PBE+U gives cubic ZrTaF<sub>6</sub> (Fm-3m) a N(E) within ~0.2 eV of E<sub>F</sub> of 0.880 states/eV per atom.

GGA-PBEsol predicts that orthorhombic V<sub>2</sub>W<sub>2</sub>CN<sub>3</sub> (Pmm2) (+2% biaxial strain in the (001) plane) has a computed band gap E<sub>g</sub> of 0.00 eV.

r²SCAN gives rhombohedral alumina (R3m) an average volume per atom of 9.0 Å3/atom. In experiments on Al2O3 (R-3c), the volume is 8.49 Å³/atom (298 K, diffraction).

PET-OMat-S (machine-learned potential) gives cubic Mo<sub>3</sub>Ni (Pm-3m) a bulk modulus B<sub>0</sub> of 219 GPa.

GGA-PBE predicts that monoclinic ordered ZnS<sub>0.25</sub>Se<sub>0.375</sub>Te<sub>0.375</sub> (Pm) (-3% biaxial strain in the (001) plane) has an average volume per atom of 23.8 Å3/atom.

rSCAN predicts that trigonal TiGeSi<sub>2</sub>O<sub>8</sub> (P3m1) (at 15 GPa) has a hole effective mass (harmonic mean over directions) of 1.741 m0.

rigid-ion Morse (force field) gives monoclinic ordered Sn<sub>0.25</sub>Ge<sub>0.25</sub>Si<sub>0.5</sub>O<sub>2</sub> (P2/m) an average volume per atom of 9.5 Å3/atom.

PET-OMAD-S+D3(BJ) (machine-learned potential) gives rhombohedral ordered In<sub>0.5</sub>Ga<sub>0.5</sub>Se (R3m) a bulk modulus B<sub>0</sub> of 36 GPa.